Within PBEsol, HfO$_{2}$ (space group #137) (under +4.5% shear between [001] and [100]) (remark: without LO-TO splitting) is found to have a highest zone-center phonon of 679 cm-1. Experimentally, unstrained HfO2 (P21/c) has a highest zone-centre phonon of 773 cm⁻¹ (Raman scattering).